First-principles data

ScAgS2 (space group P3m1, No. 156) / DFT-PBEsol / K0 80 GPa
wurtzite AlN (space group P63mc) / PET-OMAD-S (machine-learned potential) / K0 193 GPa [measured: bulk modulus 210 GPa (wurtzite, 300 K)]
Li2PdSb (space group F-43m, No. 216), constrained to the Li2PdAl lattice / WC / density of states within about 0.2 eV of the Fermi energy 0.269 states/eV per atom / Fermi-surface average of vF 8.853 10⁵ m/s
ordered HgSe0.25S0.75 (space group P-43m, No. 215) / DFT-HSE06 / calculated Eg 0.26 eV
InAlO3 (space group R3m), +2.4% biaxial strain in the (0001) plane, other dimensions held / DFT-PBE / calculated minimum direct band gap 1.892 eV
magnesium monosulfide (MgS) (space group Fm-3m, No. 225), constrained to the MgSe lattice / DFT-PBE / calculated Eg 2.48 eV
TiVCN (space group P3m1) / DFT-PBEsol / density of states within about 0.2 eV of the Fermi energy 0.293 states/eV per atom / Fermi-surface average of vF 3.356 10⁵ m/s / VRH shear modulus G 155.3 GPa / E_VRH 397.8 GPa / C11 563.2 GPa / C12 175.6 GPa
Al2AsSb (space group P-4m2), -1% biaxial strain in the (001) plane / PBEsol on HSE06 bands + SOC / directionally averaged electron mobility at room temperature 1451 cm² V⁻¹ s⁻¹ / mean electron mobility in the plane of strain at room temperature 1487 cm² V⁻¹ s⁻¹ / μe at room temperature (⊥ strained plane) 1380 cm² V⁻¹ s⁻¹
BiScInN3 (space group I4mm, No. 107), constrained to the YScInN3 lattice / DFT-PBEsol / density of states within about 0.2 eV of the Fermi energy 0.093 states/eV per atom
ordered Mg0.5Cd0.5S (space group P-4m2, No. 115), under biaxial strain of +2% in the (001) plane / GW (G0W0@PBE) / calculated Eg 3.32 eV
TiTaAl2 (space group P4/mmm, No. 123) / DFT (LDA) / formation energy per atom -0.32 eV atom⁻¹
cubic rhenium(VI) oxide (space group Pm-3m, No. 221) / RPBE / frequency of the lowest Γ-point optical mode (negative values denote imaginary frequencies) 333.5 cm⁻¹
rock-salt sodium bromide (space group Fm-3m, No. 225) / GW (G0W0@LDA) / calculated Eg 6.61 eV [measured: band gap 7.5 eV (NaCl structure, approximate value)]
ordered Sc0.5Al0.5N (space group P4/mmm, No. 123), +3.6% [110] uniaxial strain / DFT-PBE / hole effective mass (harmonic mean over directions) 0.304 mₑ / total energy per atom referenced to zero strain 11.30 meV/atom / σ_uniaxial (tensile > 0) 9.483 GPa
orthorhombic thallium monoiodide / DFT-PBEsol / K0 18 GPa [measured: bulk modulus 17.1 GPa]
AlH3 (space group R-3c) / DFT (LDA) (remark: without LO-TO splitting) / highest-frequency Γ mode without LO–TO splitting 1945 cm⁻¹
SnW3O8 (space group Immm) / DFT-PBEsol / K0 235 GPa
germanium triphosphide (GeP3) (space group R-3m, No. 166), constrained to the SnP3 lattice / DFT-PBEsol / intrinsic resistivity at 300 K 39.5 μΩ cm
Ga2AlN3 (space group I-4m2, No. 119) / DFT-PBEsol / calculated minimum direct band gap 2.409 eV [measured: Ga2AlN3 (alloy, P63mc): band gap 4.09 eV (film, photoluminescence peak)]
ordered Cd0.5Hg0.5S (space group P-4m2, No. 115) / MS2 / electron band mass 0.07 mₑ
zinc-blende ZnS (space group F-43m, No. 216) / PBEsol+D3 / calculated Eg 2.43 eV [measured: band gap 3.6 eV (sphalerite)]
B1 potassium bromide / PBE+SOC / hole effective mass (harmonic mean over directions) 1.254 mₑ
gamma titanium monoaluminide / PET-OMAD-S (machine-learned potential) / volume 15.8 Å3/atom
antifluorite Mg2Ge (space group Fm-3m), on the lattice of Mg2Si / DFT-PBEsol / frequency of the lowest Γ-point optical mode (negative values denote imaginary frequencies) 223.4 cm⁻¹
antifluorite dimagnesium stannide / revPBE (remark: without LO-TO splitting) / highest-frequency Γ mode without LO–TO splitting 237 cm⁻¹ [measured: highest zone-centre phonon 221 cm⁻¹ (antifluorite, ceramic, 300 K, Raman spectroscopy)]
YRu2Si2 (space group Fmmm, No. 69) / DFT-PBEsol / a 5.849 Å / lattice constant b 5.847 Å / lattice constant c 9.506 Å / theoretical density 7.094 g/cm³ / average nearest-neighbor distance ⟨dNN⟩ 2.515 Å / average distance from Y to its 18 nearest neighbors 3.202 Å
HP3-silicon(IV) sulfide, constrained to the GeS2 lattice / HSE06@PBE / calculated minimum direct band gap 4.335 eV
YScGaN3 (space group P3m1, No. 156) / WC / electron band mass 0.35 mₑ
Sc2AlN3 (space group I4/mmm) / DFT (LDA) / volume 10.1 Å3/atom
ZnCNi3 (space group Pm-3m, No. 221) / DFT-PBEsol / density of states within about 0.2 eV of the Fermi energy 0.818 states/eV per atom / unscreened plasma energy averaged over polarisation directions 3.601 eV / product of resistivity and electron mean free path, averaged over directions 10.68 10⁻¹⁶ Ω m²
fluorite-type lanthanum dihydride (space group Fm-3m, No. 225), under biaxial strain of +1% in the (001) plane / DFT-r2SCAN / ρ0λ within the basal plane 17.62 10⁻¹⁶ Ω m² / ρλ figure of merit for c-axis transport 16.98 10⁻¹⁶ Ω m² / total energy per atom referenced to zero strain 0.822 meV/atom / average in-plane stress (tensile positive) 0.884 GPa
yttrium nickel borocarbide (YNi2B2C) (space group I4/mmm, No. 139), under biaxial strain of -1% in the (001) plane / DFT-r2SCAN / density of states within about 0.2 eV of the Fermi energy 0.486 states/eV per atom / unscreened plasma energy averaged over polarisation directions 4.785 eV / ωp (basal plane) 4.868 eV / Drude plasma frequency for light polarized along c 4.615 eV / product of resistivity and electron mean free path, averaged over directions 9.724 10⁻¹⁶ Ω m² / ρ0λ within the basal plane 9.668 10⁻¹⁶ Ω m² [measured: unstrained YNi2B2C (I4/mmm): plasma energy 4.25 eV (by reflectance and electron energy loss), plasma energy 4.25 eV (reflectance and EELS)]